Experiment gives Sc2O3 (Ia-3) a volume of 11.96 Å³/atom (diffraction). When monoclinic Sc2O3 [C2/m, No. 12] is calculated with PET-OMat-S (machine-learned potential), the volume is 12.3 Å³/atom.
When monoclinic HfSi2O6 [C2, No. 5] is calculated with GW (G0W0@PBEsol), the calculated smallest direct gap is 7.670 eV.
When unstrained SnS2 (phase not stated) is measured, the band gap is 2.18 eV (bulk). We ran PBEsol on cubic SnS2 [Fd-3m, No. 227] (-1% [110] uniaxial strain) and found that its calculated band gap is 0.99 eV.
When monoclinic Si2GeN4 [P21/m, No. 11] (+2% strain along [010], no Poisson relaxation) is calculated with HSE06@PBE, the calculated smallest direct gap is 5.194 eV.